DFT results

Task: estimate the HSE06 result for ordered PbS0.4Se0.2Te0.4 [C2].
Answer: calculated largest energy gap near the Fermi level 0.815 eV and calculated HOMO-LUMO energy gap ΔEHL 0.815 eV

Q: What does optPBE-vdW give for KTiO6I [P312]?
A: The calculated bandgap is 2.1 eV.

Task: estimate the HSE06 result for a (110) film of TaPt (about 9 Å thick ({11-22} on the underlying hexagonal axes), with Pd for the outermost Pt).
Answer: near-Fermi-level density of states (DOS, window half-width ≈ 0.2 eV) 0.531 states/eV per atom

Q: What does PBEsol give for the (110) surface plane of VMn2Co [Fm-3m] (8.0 Å thick) (remark: doubtful)?
A: The near-Fermi-level density of states (DOS, window half-width ≈ 0.2 eV) is 1.025 states/eV per atom, the spin polarization near EF is 2.27 % and the maximum local spin moment is 2.589 Bohr magnetons.

Q: What does MACE-MPA-0 (machine-learned potential) give for Mn3GeC [I4/mcm]?
A: The average volume per atom is 11 A^3/atom.
Experiment gives it a volume of 11.68 Å³/atom (diffraction).

Q: What does BEEF-vdW give for the point defect Bi_Te (next to 4 Zn) in ordered Mg0.25Cd0.25Zn0.5Te [P3m1] (sublattice concentration 1/16) (remark: doubtful: the moment doesn't fit the electron count, so bands are partly filled on this k-mesh)?
A: The total magnetic moment per cell is 0.556 Bohr magnetons and the maximum local spin moment is 0.138 Bohr magnetons.

Task: estimate the r2SCAN result for the point defect Zn_Al in Mn2CoAl [F-43m] (25% Zn doping) (remark: doubtful: the run may have ended in a false, metastable or unconverged electronic or spin state).
Answer: a 5.883 angstrom, mean dopant–neighbour distance over the 8 closest atoms 2.547 angstrom and relative change in volume per atom -1.194 %

Q: What does PBEsol give for the point defect V_Zr^× in ZrCuSn [P6_3mc] (pure-element reservoirs, 36-atom supercell)?
A: The E_form is 1.6 eV.

Q: What does LDA give for VNi2Zn [P4/mmm]?
A: The near-Fermi-level density of states (DOS, window half-width ≈ 0.2 eV) is 0.669 states/eV per atom and the Fermi-surface average of vF is 3.789 10⁵ m/s.

Task: estimate the SevenNet-0 (machine-learned potential) result for ordered CaHf0.5Zr1.5Ir2 [C222].
Answer: ΔHf -0.6 eV atom⁻¹

Q: What does HSE06 give for TaSnSe2 [P6_3/mmc] (remark: doubtful)?
A: The near-Fermi-level density of states (DOS, window half-width ≈ 0.4 eV) is 0.336 states/eV per atom.

Q: What does PET-OMat-S (machine-learned potential) give for CrRh5 [Cm]?
A: The K0 is 251 GPa.

Q: What does SevenNet-l3i5 (machine-learned potential) give for the (11-20) surface plane of Pt3Ni [R-3m] (4.1 Å thick)?
A: The surface energy is 1.9 J m⁻².

Q: What does SOGGA give for a (110) surface slab of SrFeN2 (with a thickness of about 9 Å, orientation given in the ordered crystal's own axes)?
A: The near-Fermi-level density of states (DOS, window half-width ≈ 0.2 eV) is 0.636 states/eV per atom.

Task: estimate the WC result for the (110) surface of Co3Al [Fm-3m] (4.0 Å film).
Answer: calculated bandgap 0.0 eV

Q: What does SOGGA give for the (010) surface plane of MgPtPd4 [Cmmm] (17.4 Å thick) (remark: doubtful: it includes the strain energy of another functional's geometry)?
A: The surface energy is 2.0 J m⁻².